DFT results

- Rb2K2AuICl2 [P2/m]: SOGGA (remark: doubtful: it includes the strain energy of another functional's geometry) energy of mixing from Rb4AuICl2 and K4AuICl2 in the P2/m structure 8.618 meV/atom
- AuAsSe [Cm], using the AuAsTe cell parameters: rVV10 lowest optical phonon at the zone centre (negative if imaginary) 60.68 cm⁻¹
- Sn3S3Se2Te [P3m1]: r2SCAN+rVV10 volume 25.6 Å³/atom
- BaGd2O3 [C2/m]: r2SCAN meta-GGA volume 16.4 Å³/atom
- KNbO3 [R-3]: SCAN+rVV10 volume 14.9 Å³/atom [lab value: KNbO3 (P4mm): volume = 12.98 Å³/atom (diffraction)]
- SO3 [P2_1/c], shear strain of +4.5% between the [001] and [010] directions: r2SCAN+D3(BJ) lowest optical phonon at the zone centre (negative if imaginary) 45.77 cm⁻¹
- Rb2TaSCl5 [I4mm]: DFT (PBEsol) shear modulus (Hill average) 6.85 GPa, Young's modulus (Hill average) 17.49 GPa, elastic constant C11 27.18 GPa, elastic constant C12 5.69 GPa, elastic constant C13 8.63 GPa
- n = 3 Ruddlesden-Popper Ba4Pb3O10: MACE-MPA-0 (machine-learned potential) shear modulus (Hill average) 46.25 GPa, Young's modulus (Hill average) 117.8 GPa, elastic constant C11 158.8 GPa, elastic constant C12 39.09 GPa, elastic constant C13 53.06 GPa, elastic constant C33 174.7 GPa
- TiCoGe2Si2 [R3m]: DFT (PBEsol) volume 15.1 Å³/atom
- Al5N2P2Sb [R3m]: PET-OMat-S (machine-learned potential) volume 17.5 Å³/atom
- Mg2SnPbPAs3 [P1]: PET-OMAD-S (machine-learned potential) volume 27.5 Å³/atom
- LaSnO [P4/nmm]: HSE06 hybrid DFT theoretical band gap 0.00 eV